| Crystal | Symmetry | Functional | Computed energy band gap [eV] | observed |
|---|---|---|---|---|
| CaNiCo₂O₆ | C2/m | HSE06 hybrid DFT | 2.74 | - |
| Co₂Ge₃Te₃ | R3̄ | r2SCAN+rVV10 | 0.44 | - |
| Li6RhH8 | Fm-3m | r2SCAN meta-GGA | 0.00 | - |
| Hg₃V₂O₆ | P1̄ | DD-r2SCANH with spin-orbit coupling | 2.32 | - |
| InSiSe₃ | R3̄ | DD-RSH-CAM with spin-orbit coupling | 1.79 | - |
| orthorhombic inverse perovskite Ca₃SiO | Pnma | HSE06 hybrid DFT | 0.61 | band gap = 0.87 eV (powder, diffuse reflectance) |
| Mn4Co | I4/mmm | r2SCAN meta-GGA | 0.00 | - |
| SrLaNb₂O₃N₃ | Pm | HSE06 hybrid DFT | 2.63 | - |
| Re₂Fe₃Si₈ | I4₁/a | r2SCAN meta-GGA | 1.02 | - |
| La₃Al | Pm3̄m | r2SCAN+rVV10 | 0.00 | band gap = 0 eV (a metal, no gap) |
| Ag2AlBSe4 | I-4 | DD-r2SCANH with spin-orbit coupling | 2.66 | - |
| PdAlSi | F4̄3m | r2SCAN meta-GGA | 0.00 | - |